Calculated properties

* Al2Si2S5O (Cm): PBEsol computed min. direct gap 2.150 eV
* Zn4O3S (I-42m), +1.6% uniaxial strain along [110]: HSE06 computed min. direct gap 2.270 eV, hole eff. mass (directional harmonic avg.) 0.621 m0, total energy per atom referenced to zero strain 1.147 meV/atom, uniaxial tensile stress (negative in compression) 1.758 GPa
* Pb₂SnZnTe₄ (Pm, #6): PBEsol computed min. direct gap 0.752 eV
* Al₆Se₅S (P3m1, #156), at p = 2 GPa: TASK computed min. direct gap 3.300 eV
* cyclohexasulfur (sulfur), (112̄0)-plane biaxial strain: -1.5%: GW (G0W0 from PBEsol) computed min. direct gap 3.821 eV, median optical excitation energy 7.794 eV
* zinc oxide, (101̄0)-plane biaxial strain: -1.2%: r2SCANh computed min. direct gap 2.107 eV [measured: unstrained ZnO (P63mc): band gap 3.2 eV (bulk)]
* SiO2 (P1): B3LYP computed min. direct gap 7.819 eV [measured: SiO2 (P42/mnm): optical gap 8.75 eV (single crystal, 290 K, optical absorption threshold)]
* BaSrNH (P63mc): DD-r2SCANH computed min. direct gap 2.866 eV, median optical excitation energy 5.593 eV
* Sb₄TeSe₃Cl₄ (P3m1, #156), keeping the Sb₄TeSe₃Br₄ lattice: TPSSh computed min. direct gap 1.775 eV
* C₂₂H₁₅Br₂O₆P (P1, #1): DD-RSH-CAM computed min. direct gap 6.017 eV
* KYbBr₃ (Pm3̄m, #221), (111)-plane biaxial strain: +1.5%: WC (remark: doubtful: the gap is so narrow that the bands may be crossed or inverted) computed min. direct gap 0.116 eV
* C₄H₉NO₂Se (P1̄, #2), at p = 1.5 GPa: B3LYP+SOC computed min. direct gap 5.560 eV
* Hf₄SnS₄Se₆ (P3m1, #156), [11̄00] axis strained by +3%, remaining dimensions unchanged: LDA computed min. direct gap 0.882 eV
* SrPdO3 (P63/mmc), on the lattice of SrNiO3: PBEsol computed min. direct gap 1.050 eV
* In3PAs2 (Imm2), +1.6% biaxial strain in the (001) plane, other dimensions held: r2SCAN computed min. direct gap 0.169 eV [measured: unstrained In3PAs2 (alloy, F-43m): band gap 0.7 eV (0 K, transmission edge and photoluminescence)]
* Pb₄SnS₅ (R3̄m, #166): GW (G0W0 from r2SCAN) computed min. direct gap 0.435 eV
* ordered Mg₀.₂₅Cd₀.₇₅Se (P4̄m2, #115): mTASK computed min. direct gap 2.717 eV
* LaAuTe₂ (R3̄m, #166): HISS computed min. direct gap 2.210 eV
* TiSnPtSe₆ (P3m1, #156): HSE06+D3(BJ) (remark: doubtful) computed min. direct gap 0.642 eV
* C₄H₆N₂S₂Sn (Pmmn, #59), at p = 1 GPa: rVV10 computed min. direct gap 3.560 eV
* Pt3SSe5 (P31m), +1.5% uniaxial strain along [11-20]: MN12-SX computed min. direct gap 0.361 eV
* SnPbGe4Si10 (Amm2): r2SCANh computed min. direct gap 1.063 eV
* Ga₇P₂As₄Sb (R3m, #160), at p = 4 GPa: HSE06 computed min. direct gap 0.745 eV
* zinc cyanamide (R3̄m, #166), [11̄00] axis strained uniaxially by +2%: MN12-SX computed min. direct gap 4.299 eV